We ran hybrid DFT (HSE06) on Mg₂SeS [R3̄m, #166] and found that its theoretical E_g (direct) is 3.74 eV.
We ran G0W0 from r²SCAN, before the exciton on Cs₂TeO₃ [P321, #150] and found that its theoretical G0W0 band gap without excitonic effects is 5.95 eV.
We ran hybrid DFT (HSE06) on SrB₄O₇ [Pmn2₁, #31] and found that its theoretical E_g (direct) is 9.59 eV and its theoretical band gap including spin-orbit coupling is 9.22 eV. Experiment gives it an optical gap of 10.33 eV (orthorhombic Pmn21, optical absorption edge).
When Fe₈Ir [I4/mmm, #139] is calculated with r²SCAN+DMFT at 600 K with a fixed double counting, paramagnetic, with an assumed rate for phonons, the dc resistivity ρ at T = 600 K (DMFT) is 68 μΩ cm and the DMFT Seebeck coefficient at 600 K is -0.1 uV/K.
When HfZr₅N₄ [C2/m, #12] is calculated with r²SCAN, from the optical spectrum, the free-carrier plasma frequency ω_p is 3.40 eV.
When Sr3Al2As4 [C2/c] is calculated with strained cells' stresses (r²SCAN+rVV10), the longitudinal elastic constant supplied to AMSET is 92 GPa.
We ran DFT (r2SCAN) on LiSc₅Cd₆ [Immm, #71] and found that its bulk elastic modulus is 64 GPa.
We ran DFT (r2SCAN) on Zn₅Te₄S [Imm2, #44] and found that its ρ is 5.43 g/cm³, its E_compound − E_competing phases is 31 meV/atom and its crystal binding energy relative to isolated atoms is 2.56 eV per atom.
We ran r²SCAN+rVV10 on AuInTe2 [C2/c] and found that its V/N is 31.4 Å³/atom.
We ran r²SCAN+rVV10 on AgS₂ [Pa3̄, #205] and found that its ρ is 4.89 g/cm³, its E_compound − E_competing phases is -39 meV/atom, its crystal binding energy relative to isolated atoms is 3.20 eV per atom and its DOS at the Fermi level is 0.44 per eV per atom.
We ran r²SCAN, averaged at 300 K, over all directions on Ho₂Sn₂O₇ pyrochlore and found that its average hole effective mass is 1.83 m₀.
We ran r²SCAN+rVV10 on Cu₂HgSiS₄ (001) [I4̄2m, #121] (remark: may be polar) and found that its surface energy is 1.37 J/m2.
We ran vdW-DF-cx on SnSb₂Te₄ [R3̄m, #166] and found that its formation energy is -0.16 eV per atom. In experiments on it, the formation enthalpy is -140.4 kJ/mol (298 K, EMF).
When Sb₄S₃ [Pnma, #62] is calculated with r²SCAN+D4, the highest zone-centre vibrational wavenumber excluding the longitudinal-optical (LO) shift is 342 cm-1, the ν (strongest IR line) is 336 cm-1, the relative contribution of the strongest band to the total infrared intensity is 22 %, the integrated molar absorption coefficient of the strongest IR line is 178 km/mol per formula unit and the ΣI_IR/V (all modes) is 3.64 km/mol per Å³.
When HfZr₃N₂ [P3̄m1, #164] is calculated with DFT (r2SCAN), the bulk elastic modulus is 163 GPa.
We ran DFT (PBEsol) on Sc₂Ir₆B (111) [Fm3̄m, #225] and found that its surface energy is 2.72 J/m2.
When Ag₃SnAs₇ [P2₁/m, #11] is calculated with DFT (r2SCAN), the formation energy is -0.02 eV per atom.
When Pb₂EuI₆ [R3̄m, #166] is calculated with r²SCAN+rVV10 (remark: the magnetic order is undecided), the net magnetic moment μ is 0.78 μB/atom.
When RbLa₂CuS₄ [Cmcm, #63] is calculated with DFT (r2SCAN), the formation energy is -1.95 eV per atom.
We ran r²SCANh on Cs₂Ti₅O₁₁ [C2/m, #12] and found that its theoretical E_g (direct) is 4.24 eV, its theoretical band gap including spin-orbit coupling is 4.23 eV, its ρ is 4.23 g/cm³ and its E_compound − E_competing phases is -3 meV/atom.
We ran DFT (r2SCAN) on InAl2P3 [Cc] and found that its bulk elastic modulus is 83 GPa.
When Cu2ZnSiSe3S [P1] (pair: Cu Zn) is calculated with a learned potential, in random cells that it relaxed and DFT didn't, the MLIP ordering energy (MLIP-relaxed cells, no DFT relaxation) is 21 meV/atom.
When double perovskite Ba₂CaTeO₆ is calculated with HSE06, of the electrons alone, at long wavelengths, the refractive index anisotropy (Δn) is 0.000 and the refraction index is 1.880.
When ScAu₃ [Pmmn, #59] is calculated with DFT (r2SCAN), the ρ is 14.71 g/cm³, the E_compound − E_competing phases is 10 meV/atom, the crystal binding energy relative to isolated atoms is 4.26 eV per atom and the DOS at the Fermi level is 0.38 per eV per atom.